When orthorhombic ZnAg$_{3}$ (space group Cmmm) is calculated with LDA, the density is 10.50 g/cm³, the mean distance to the nearest neighbour is 2.765 Å and the mean distance from the Zn site to its 12 nearest neighbours is 2.792 Å. When trigonal InAuSb$_{2}$ (space group P3m1) is calculated with PET-OMat-S (machine-learned potential), the formation energy is 0.03 eV/atom. When cubic Ca$_{3}$ZnO$_{4}$ (space group Pm$\bar{3}$m) is calculated with LDA, the mean electron effective mass is 0.20 m_e. When rhombohedral ordered Ta$_{0.5}$Nb$_{0.5}$C (space group R$\bar{3}$m) (pressurized to 3 GPa) is calculated with PBEsol, the density of states within about 0.2 eV of the Fermi level is 0.333 states/eV per atom and the mean Fermi velocity is 7.727 10⁵ m/s. We ran PBEsol on face-centered cubic aluminium and found that its volume is 16.2 Å³/atom. In the lab, it shows a volume of 16.41 Å³/atom (diffraction). When monoclinic HfTa$_{2}$C$_{3}$ (space group P2/m) is calculated with r2SCAN, the density of states within about 0.4 eV of the Fermi level is 0.266 states/eV per atom. When rhombohedral Mg$_{2}$SnGeO$_{6}$ (space group R3) is calculated with PBE, the formation energy is -2.07 eV/atom. We ran PET-OMat-S (machine-learned potential) on CsCl-type RuTi and found that its volume is 14.6 Å³/atom. In the lab, it shows a volume of 14.47 Å³/atom (diffraction). We ran r²SCAN+rVV10 on orthorhombic HfGe$_{2}$NbO$_{8}$ (space group Pmm2) (remark: doubtful) and found that its density of states within about 0.4 eV of the Fermi level is 0.202 states/eV per atom. We ran MACE-MPA-0 (machine-learned potential) on hexagonal TaZrN$_{2}$ (space group P$\bar{6}$) and found that its bulk modulus is 222 GPa. When trigonal cobaltous iodide (CoI$_{2}$) (space group P$\bar{3}$m1) is calculated with rev-vdW-DF2, the lattice constant a is 3.848 Å, the lattice constant c is 6.243 Å, the density is 6.486 g/cm³, the mean distance to the nearest neighbour is 2.652 Å, the shortest distance from Co to its first shell of neighbours is 2.652 Å and the longest distance from Co to its first shell of neighbours is 2.652 Å. Experimentally, it has a = 3.96 Å and a density of 5.6 g/cm³ (hexagonal, 298 K). When wurtzite AlAs (space group P63mc) is calculated with LDA, the bulk modulus is 76 GPa. Experiment gives AlAs (zincblende, F-43m) a bulk modulus of 77 GPa.